First-principles data

GdNiSb (F-43m) by HSE06 => largest local spin magnetic moment μ_spin 7.036 μB
SnWO5 (Pm), -1.6% biaxial strain in the (001) plane by PBE (remark: doubtful) => effective mass of electrons 0.73 m₀
AlB7N8 (Cmm2) by PBE0@PBE => calculated band-gap energy 6.07 eV
Mo4AlS8 (F-43m), -1.5% biaxial strain in the (001) plane by PBEsol => strain energy 4.677 meV/atom, ⟨σ∥⟩ (tension positive) -2.717 GPa
SnGeSi14 (P-42m) by GFN1-xTB (tight binding) => softest optical mode frequency at q = 0 (negative if unstable) 68.23 1/cm
hexagonal Laves phase TiFe2, -2.4% biaxial strain in the (0001) plane by RPBE (remark: doubtful) => cell volume per atom 12.8 Å³ per atom; vs measured: unstrained TiFe2 (P63/mmc): volume 12.89 Å³/atom (diffraction)
ordered Hf0.5Ti0.5S0.5Se1.5 (P3m1), +1.5% uniaxial strain along [11-20] by PBE+D3(BJ) => strain energy 1.617 meV/atom, σ (uniaxial, tension positive) 1.680 GPa
InGaSe2 (R3m) by LDA => Voigt–Reuss–Hill shear modulus 17.99 GPa, E_Hill 45.11 GPa, elastic modulus C11 84.62 GPa, elastic modulus C12 24.93 GPa, elastic modulus C13 13.61 GPa
Sr2HfSnO6 (P4/m), -0.8% uniaxial strain along [100] by PBE => harmonic average of the effective mass of holes over crystal directions 1.186 m₀, strain energy 0.601 meV/atom, σ (uniaxial, tension positive) -1.601 GPa
rock-salt ZnO (Fm-3m), -0.8% biaxial strain in the (001) plane by PBEsol => density 6.967 g cm⁻³, average nearest-neighbor distance ⟨dNN⟩ 2.120 Å, shortest O–X distance (X in the first shell) 2.120 Å, distance from O to its farthest first-shell neighbor 2.158 Å, strain perpendicular to the (001) plane 0.973 %; vs measured: unstrained ZnO (rock salt, Fm-3m): density 6.91 g/cm³
MgCu2VO4 (P-6m2), -0.5% biaxial strain in the (0001) plane by PBE (remark: doubtful) => DOS near EF (about ±0.2 eV) 0.199 states/eV per atom, ⟨σ∥⟩ (tension positive) -1.093 GPa
TiMo3Se3Te5 (P3m1) by rev-vdW-DF2 => DOS near EF (about ±0.4 eV) 0.302 states/eV per atom